## C5H5O4Cl (space group P-1)
HSE06 results
calculated least direct gap: 4.73 eV
calculated band gap with spin-orbit coupling: 4.69 eV

## Na2ThTeO6 (space group R-3)
r²SCAN results
calculated least direct gap: 4.35 eV
calculated band gap with spin-orbit coupling: 4.01 eV

## Fr2BeTe2 (space group Ibam)
HSE06 results
calculated least direct gap: 2.93 eV
calculated band gap with spin-orbit coupling: 2.58 eV
calculated least direct gap with spin-orbit coupling: 2.67 eV

## Cs2NaInI4 (space group P2/m)
HSE06 results
calculated least direct gap: 3.53 eV
calculated band gap with spin-orbit coupling: 3.28 eV
calculated least direct gap with spin-orbit coupling: 3.44 eV

## C15H19NO2S (space group P-1)
HSE06 results
calculated least direct gap: 2.60 eV
calculated band gap with spin-orbit coupling: 2.54 eV

## Tl4USe4 (space group C2/m)
HSE06 results
calculated least direct gap: 2.06 eV

## orthorhombic perovskite SrPbO3
GW (G₀W₀@r2SCAN) results
calculated least direct gap: 1.57 eV
quasiparticle weight at valence top: 0.72
quasiparticle weight at conduction bottom: 0.75
calculated band gap with spin-orbit coupling: 1.56 eV
calculated least direct gap with spin-orbit coupling: 1.56 eV
measured: band gap = 1.76 eV (optical)

## SrBi6O4(PO4)4 (space group P-1)
HSE06 results
calculated least direct gap: 5.01 eV
calculated band gap with spin-orbit coupling: 4.39 eV
calculated least direct gap with spin-orbit coupling: 4.46 eV